DFT results

## anatase-type zirconium(IV) oxide (I41/amd, tetragonal), -1.5% uniaxial strain along [001]
PBE0@PBE results
calculated smallest direct gap: 6.792 eV
experimental value: unstrained ZrO2 (monoclinic, P21/c): smallest direct gap = 5.3 eV (electron energy loss spectroscopy)

## VTaN2 (P-6, hexagonal)
SevenNet-0 (machine-learned potential) results
volume: 10.6 Å³/atom

## β-trisilicon tetranitride
GFN1-xTB (tight binding) results
energy relative to the I-43d structure: -105.7 meV/atom

## Ge2SSe, sheet, +1.2% biaxial strain in its plane
DFT (r2SCAN) results
ionization potential: 4.68 eV

## LaYAl2O6 (R32)
PET-OMat-S (machine-learned potential) results
volume: 10.8 Å³/atom

## ordered W0.25Mo0.75S2 (Cm, monoclinic)
rev-vdW-DF2 results
hole mass (harmonic mean over directions): 0.681 m_e

## zinc tin trioxide (ZnSnO3) (R32, rhombohedral)
vdW-DF-cx results
hole mass (harmonic mean over directions): 1.652 m_e

## orthorhombic LaScO3 (Pnma)
MACE-MPA-0+D3(BJ) (machine-learned potential) results
formation energy: -3.79 eV/atom

## Cd2AsCl (R3m, rhombohedral)
SevenNet-l3i5+D3(BJ) (machine-learned potential) results
remark: doubtful: the cell is unstable against strain in DFT
elastic constant C44: 3.94 GPa
Poisson's ratio (Hill average): 0.394

## NbTi2Zr4N7 (R-3m, rhombohedral), +0.5% biaxial strain in the (0001) plane
MACE-MPA-0 (machine-learned potential) results
volume: 11.3 Å³/atom

## ordered W0.5Mo0.5O3 (Imma, orthorhombic)
DFT (LDA) results
longest distance from W to its first shell of neighbours: 1.890 Å

## B2Al4AsPSb4 (P3m1, trigonal)
PET-OMAD-S+D3(BJ) (machine-learned potential) results
remark: without LO-TO splitting
highest zone-center phonon: 592 cm-1

## Ga5AlP6 (Pm), -1.5% biaxial strain in the (001) plane
DFT-PBEsol results
volume: 19.7 Å³/atom

## zirconium(IV) silicate (ZrSiO4) (F-43m, cubic)
SCAN results
electron effective mass: 0.66 m_e

## SnSi3CGe3 (Cm, monoclinic), -1.5% biaxial strain in the (001) plane
DFT-PBE results
volume: 19.6 Å³/atom

## ReMoTe4, sheet
DFT (r2SCAN) results
remark: doubtful: it includes the strain energy of another functional's geometry
formation energy: -0.16 eV/atom

## SnCdSSe (R3m, rhombohedral)
DFT-PBE results
volume: 24.3 Å³/atom

## RbO (P-62m, hexagonal), on the lattice of KO
PBEsol+D3 results
calculated smallest direct gap: 2.280 eV

## 1T-chromium disulfide
hybrid DFT (HSE06) results
magnetic moment: 0.72 μB/atom

## clinosafflorite (cobalt diarsenide)
MACE-MPA-0 (machine-learned potential) results
volume: 15.7 Å³/atom
experimental value: volume = 15.42 Å³/atom (diffraction)

## HfNbCN (P4/mmm)
PET-OMAD-S (machine-learned potential) results
shear modulus (Hill average): 154.0 GPa
Young's modulus (Hill average): 386.9 GPa
elastic constant C11: 445.8 GPa
elastic constant C12: 223.1 GPa
elastic constant C13: 103.6 GPa
elastic constant C33: 628.2 GPa

## Ge5C7 (P3m1), -2% biaxial strain in the (0001) plane
rVV10 results
lattice constant a: 2.920 Å
lattice constant c: 18.64 Å
density: 5.394 g/cm³
mean distance to the nearest neighbour: 1.819 Å
shortest distance from C to its first shell of neighbours: 1.494 Å
longest distance from C to its first shell of neighbours: 1.924 Å

## PbCoNb (F-43m, cubic)
DFT-PBEsol results
calculated smallest direct gap: 1.290 eV

## ZnPtSr (Ima2, orthorhombic), +0.8% biaxial strain in the (001) plane
DFT-PBE results
volume: 22.9 Å³/atom

## NiCo5Ir2 (C2/m, monoclinic), -1.6% uniaxial strain along [100]
MACE-MPA-0 (machine-learned potential) results
energy relative to the unstrained cell: 3.419 meV/atom
uniaxial stress, positive in tension: -5.681 GPa

## stannic sulfide (SnS2) (I-42d, tetragonal)
r2SCAN+rVV10 results
shear modulus (Hill average): 11.26 GPa
Young's modulus (Hill average): 28.33 GPa
energy relative to the Fd-3m structure: 110.3 meV/atom
Poisson's ratio (Hill average): 0.258
longitudinal speed of sound in a polycrystal: 3.035 km/s

## Al3PdNiNd (P63/mmc, hexagonal), -1.5% biaxial strain in the (0001) plane
DFT-PBEsol results
remark: doubtful
density of states within about 0.4 eV of the Fermi level: 1.685 states/eV per atom
spin polarisation near the Fermi level: 66.34 %
energy relative to the unstrained cell: 27.11 meV/atom

## CsFeZrO4 (Imm2)
DFT (r2SCAN) results
magnetic moment: 0.00 μB/atom

## 1T-HfSe2 (P-3m1)
optB88-vdW results
volume: 25.6 Å³/atom

## LiNaAsPN4 (I-4, tetragonal), +1.5% uniaxial strain along [001], other dimensions held
DFT-PBEsol results
energy relative to the unstrained cell: 0.834 meV/atom
uniaxial stress, positive in tension: 1.912 GPa

## PbHgSSe (R3m)
WC results
electron effective mass: 0.21 m_e

## MoWS2Se2 (P-3m1, trigonal), +1% uniaxial strain along [1-100], other dimensions held
HSE06@PBE results
calculated band gap: 0.86 eV
experimental value: MoWS2Se2 (alloy, P63/mmc): optical gap = 1.74 eV (nanostructure, UV-Vis absorbance)